Simulation summary

Compound & Symmetry & System & Method & Volume [Å³ per atom] & experimental value \\
\hline
ordered Mg$_{0.75}$Hg$_{0.25}$S & P-43m & ε_[001] = -0.75%, uniaxial & DFT (r2SCAN) & 23 & - \\
ordered In$_{0.25}$Al$_{0.75}$As & P3m1 & - & SevenNet-l3i5 (machine-learned potential) & 25 & - \\
ordered Cd$_{0.25}$Hg$_{0.25}$Zn$_{0.5}$Se & P-42m & - & PET-OMat-S+D3(BJ) (machine-learned potential) & 26 & - \\
SrCaY2Au4Zn4 & C2/m & +1.2% biaxial strain in the (001) plane & MACE-MPA-0 (machine-learned potential) & 23 & - \\
WV$_{2}$ & I4/mmm & - & DFT-PBEsol & 14 & - \\
Au$_{2}$Ti & I4/mmm & (100) in-plane biaxial strain of +2.4% & DFT (r2SCAN) & 17 & unstrained Au2Ti (I4/mmm): volume 16.74 Å³/atom (diffraction) \\
ZnAgZr$_{2}$ & P4/mmm & - & hybrid DFT (HSE06) & 19 & - \\
Pt$_{3}$Hf$_{2}$Ca & P4/mmm & - & AM05 & 19 & - \\
Hf$_{2}$O & P-3m1 & - & optB88-vdW & 15 & - \\
silicon disulfide (SiS$_{2}$) & Pna2$_{1}$ & - & hybrid DFT (HSE06) & 22 & SiS2 (I-42d): volume 21.34 Å³/atom (diffraction) \\
silver aluminum selenide (AgAlSe$_{2}$) & P-4m2 & - & PET-OMAD-S (machine-learned potential) & 24 & AgAlSe2 (I-42d): volume 23.83 Å³/atom (diffraction) \\
GaZn$_{2}$Ir$_{4}$Mg & P4/mmm & - & DFT-PBEsol & 14 & - \\